Computed values

1. Li2GaO2F [P-3m1], constrained to the Li2AlO2F lattice: PBEsol calculated direct band gap 5.028 eV
2. CdBe3SeTe3 [Amm2]: GW (G0W0@r²SCAN) calculated direct band gap 2.991 eV
3. ZnAsS3 [C2/m], on the lattice of ZnPS3: HSE06+D3(BJ) calculated direct band gap 2.766 eV
4. ordered In0.5Al0.5P [P3m1], uniaxial strain ε = -0.75% along [0001]: QSGW calculated direct band gap 2.774 eV [lab value: In0.5Al0.5P (zincblende random alloy, F-43m): smallest direct gap = 2.6 eV (film, low-temperature optical absorption)]
5. Ba2BeN2 [I4/mmm], -0.75% uniaxial strain along [100]: GW (G0W0@PBE) calculated direct band gap 1.662 eV
6. HfSn2O6 [P-31m]: HSE06 calculated direct band gap 4.860 eV
7. SrPdF6 [Fm-3m]: mBEEF calculated direct band gap 2.975 eV
8. B2NP [Pmc21], -3.6% biaxial strain in the (100) plane, other dimensions held: DD-r²SCANH calculated direct band gap 1.373 eV
9. MgCu2SnTe3Se [Cm]: HSE06 calculated direct band gap 0.939 eV, hole effective mass (harmonic mean over directions) 0.257 m_0
10. LiScPtSn [F-43m], +1% (001) biaxial strain: HSE06 calculated direct band gap 1.717 eV
11. stannite-type Cu2HgSnS4, uniaxial strain ε = -1.6% along [100]: TPSSh calculated direct band gap 0.417 eV [lab value: unstrained Cu2HgSnS4 (I-42m): band gap = 0.9 eV (powder, diffuse reflectance)]
12. AlN [P4_2/mnm], -2% (110) biaxial strain: B3PW91 calculated direct band gap 5.832 eV [lab value: AlN (F-43m): smallest direct gap = 5.93 eV (film, spectroscopic ellipsometry)]
13. LiIrS2 [R-3m]: r²SCAN+D3(BJ) calculated direct band gap 1.455 eV
14. ordered RbCaP0.5As0.5 [P4mm]: MS2 calculated direct band gap 2.075 eV
15. LiIn3P2Se2 [P-4m2]: r²SCAN calculated direct band gap 1.338 eV
16. ZrSn2S3Se3 [P3m1]: rVV10 calculated direct band gap 0.741 eV
17. TiSnPtS6 [P3m1], sheared by +5.4% between the [1-100] and [11-20] axes: MS2 calculated direct band gap 0.623 eV
18. L21 TaFe2Al, at p = 4 GPa: HSE06 calculated direct band gap 1.823 eV
19. RuPSe [P2_1/c], +2.25% (001) biaxial strain: MN12-SX calculated direct band gap 1.508 eV
20. Rb2AgF5 [P4/mmm]: HSE06 (remark: doubtful) calculated direct band gap 1.628 eV
21. LaAuSO2 [P21]: evGW0@r²SCAN calculated direct band gap 3.239 eV
22. ordered GeS0.5Te0.5 [R3m], at p = 2 GPa: HSE06 calculated direct band gap 0.705 eV
23. Ba3HfZr2O9 [P-3m1], sheared by +2.25% between the [0001] and [11-20] axes: SCAN0 calculated direct band gap 6.103 eV
24. CaMgSe2 [P4/mmm]: B3LYP calculated direct band gap 2.692 eV
25. ordered Cd0.75Zn0.25S0.5Se0.5 [P3m1]: EV93 calculated direct band gap 1.463 eV
26. CdTlAs3O6 [R3]: PBEsol calculated direct band gap 2.765 eV
27. Ba5Ta4O15 [P-3m1], +1% biaxial strain in the (0001) plane: SOGGA11 calculated direct band gap 3.388 eV
28. MgAs2 [I4_122], sheared by +5.4% between the [110] and [001] axes: HSE06 calculated direct band gap 1.473 eV
29. LiAsF6 [R-3]: rVV10 calculated direct band gap 4.934 eV
30. C3BrN [P2_1/m]: HSE06+D3 calculated direct band gap 4.888 eV
31. CdGa4P4Se [R3m], -1% uniaxial strain along [0001]: r²SCAN+SOC calculated direct band gap 1.563 eV
32. K3InBr4 [I4/mmm]: HSE06 calculated direct band gap 3.103 eV